Task: estimate the DFT (r2SCAN) result for orthorhombic zinc fluoride in Pbcn.
Answer: bulk modulus K 110 GPa
Experiment gives ZnF2 (rutile, P42/mnm) a bulk modulus of 105.15 GPa (296 K, adiabatic, Hill average from single-crystal elastic constants, ultrasonic pulse).

Task: estimate the DFT (r2SCAN) result for cubic Cu9P4 in Pm-3m.
Answer: volumetric mass density 6.83 g/cm³, energy relative to the most stable decomposition products 43 meV/atom, cohesive energy 3.81 eV atom⁻¹ and DOS at the Fermi level 0.28 per eV per atom

Task: estimate the r²SCAN+D4 result for β-silver iodate.
Answer: volumetric mass density 6.35 g/cm³ and energy relative to the most stable decomposition products -52 meV/atom
In experiments on AgIO3 (orthorhombic, Pca21), the density is 5.89 g/cm³.

Task: estimate the DFT (r2SCAN) result for cubic Laves phase ScIr2.
Answer: formation energy from the elements -0.82 eV atom⁻¹
In experiments on it, the formation enthalpy is -198.9 kJ/mol, or -0.6872 eV/atom (powder, direct synthesis calorimetry).

Task: estimate the r²SCAN+rVV10 result for trigonal Lu2CI2 in P-3m1.
Answer: net magnetic moment μ 0.00 μB/atom

Task: estimate the r²SCAN+rVV10 result for orthorhombic Cs2TiOF4 in Pna21.
Answer: net magnetic moment μ 0.00 μB/atom

Task: estimate the DFT (r2SCAN) result for cubic Rb2LiYF6 in Fm-3m.
Answer: formation energy from the elements -3.60 eV atom⁻¹

Q: What does DFT (r2SCAN) give for trigonal Nd2ThC3 in P-3m1?
A: The formation energy from the elements is -0.04 eV atom⁻¹.

Q: What does DFT (LDA) give for trigonal Y2IrI2 in P-3m1?
A: The volumetric mass density is 7.12 g/cm³ and the DOS at the Fermi level is 0.64 per eV per atom.

Q: What does the Bethe-Salpeter equation (on r²SCAN's bands) give for monoclinic AsNS2F6 in C2/m?
A: The ΔEST is 914.2 meV, the lowest singlet exciton binding energy from the Bethe–Salpeter equation is 3.457 eV and the splitting between the lowest singlet and the lowest bright exciton is 2623 meV.

Q: What does DFT (LDA) give for rhombohedral CsAuZn2 in R-3m?
A: The mean atomic volume is 26.7 A^3/atom.

Task: estimate the DFT (r2SCAN) result for Sr3SiO in Imma.
Answer: formation energy from the elements -1.49 eV atom⁻¹

Task: estimate the hybrid DFT (HSE06) result for monoclinic RbAuBr3 in C2/m.
Answer: calculated direct gap Eg^dir 0.85 eV

Task: estimate the r²SCAN+rVV10 result for RhSbSe in P213.
Answer: formation energy from the elements -0.65 eV atom⁻¹

Q: What does an independent-particle absorption spectrum (r²SCAN+rVV10, shifted to HSE06's gap) give for tetragonal TeBr2Cl2 in I-42m?
A: The double refraction for 589 nm light is 0.191, the refractive index at a wavelength of 589 nm is 2.36 and the calculated energy of the absorption threshold above the fundamental gap is 0.04 eV.

Task: estimate the r²SCAN+rVV10 result for Y8C6I9 in C2/m.
Answer: volumetric mass density 5.24 g/cm³, energy relative to the most stable decomposition products 14 meV/atom, cohesive energy 5.24 eV atom⁻¹ and DOS at the Fermi level 0.16 per eV per atom

Q: What does DFT (LDA) give for orthorhombic IrSnAs in Pmn21?
A: The net magnetic moment μ is 0.00 μB/atom.

Q: What does DFT (r2SCAN) give for Be2TiO4 in P21212?
A: The static k value is 26.2.

Task: estimate the hybrid DFT (HSE06) result for SrInGaTe4 in I222.
Answer: formation energy from the elements -0.87 eV atom⁻¹

Task: estimate the r²SCAN+rVV10 result for Tl4Ta2S11 in P-1 (remark: without LO-TO splitting).
Answer: maximum zone-center phonon frequency (no LO-TO splitting) 507 cm⁻¹

Task: estimate the DFT (r2SCAN) result for trigonal LiAgMgS2 in P3m1.
Answer: mh* along the heaviest direction 3.29 m_0, separation ΔE between the top valence band and the next lower band at the hole band edge 0.08 eV, minimum direct CB1–CB2 splitting near the CBM 2.63 eV, minimum energy spacing between the highest and second-highest valence bands near the band edge 0.00 eV, absolute CBM offset between spin channels 0.00 eV and absolute VBM offset between spin channels 0.00 eV

Q: What does r²SCAN+rVV10 give for tetragonal calcium nickel nitride in P4/mmm?
A: The formation energy from the elements is -0.75 eV atom⁻¹.

Task: estimate the DFT (r2SCAN) result for hexagonal LiSrBi in P63/mmc.
Answer: formation energy from the elements -1.00 eV atom⁻¹

Task: estimate the r²SCAN+rVV10 result for orthorhombic cesium tetrachloroaluminate in Pnma.
Answer: formation energy from the elements -2.14 eV atom⁻¹

Q: What does r²SCAN+rVV10 give for orthorhombic scandium oxyfluoride in Pmmn?
A: The formation energy from the elements is -4.07 eV atom⁻¹.

Task: estimate the Boltzmann equation in PET-OMat, on a structure that the potential relaxed and DFT didn't result for rhombohedral TaVOs2Sb2 in R3m (temperature: 300).
Answer: mean lattice thermal conductivity κL at 300 K (BTE, machine learning potential) 7.42 W m⁻¹ K⁻¹, directionally averaged lattice thermal conductivity κL of the isotopically pure crystal at 300 K from the phonon BTE with an ML potential 7.45 W m⁻¹ K⁻¹, avg. phonon linewidth/frequency (300 K, BTE, ML potential) 0.8 %, ratio of coherences' conductivity κC to total lattice thermal conductivity at 300 K (Boltzmann equation, machine-learned force field) 2 %, MLIP-BTE ratio of four-phonon to total scattering for heat-conducting modes at T = 300 K 8 % and thermal-conductivity-weighted median phonon mean free path at 300 K from the BTE with a machine-learning interatomic potential 46.9 nm

Task: estimate the DFT (r2SCAN) result for rhombohedral KNa2Ag3Sb2 in R-3m.
Answer: mean atomic volume 27.2 A^3/atom

Task: estimate the hybrid DFT (HSE06) result for rhombohedral KPd2Te3 in R-3m.
Answer: calculated electronic band gap 0.42 eV

Q: What does DFT (r2SCAN) give for ScAl2BO2 in P-3m1?
A: The formation energy from the elements is -2.07 eV atom⁻¹.

Q: What does DFT (r2SCAN) give for tetragonal BePdF4 in I-4?
A: The Debye sound velocity is 2.42 km/s, the maximum speed of sound in any direction is 5.42 km/s, the minimum sound velocity over all directions is 1.70 km/s, the Zac (polycrystalline) is 17.1 MRayl and the amorphous limit of the lattice thermal conductivity at 300 K from the Cahill model is 0.84 W m⁻¹ K⁻¹.

Task: estimate the r²SCAN+rVV10 result for monoclinic CsTlTeO3 in P21/c.
Answer: net magnetic moment μ 0.00 μB/atom

Task: estimate the r²SCAN+rVV10 result for tetragonal ZnAu2SiSe4 in I-4.
Answer: mean atomic volume 23.4 A^3/atom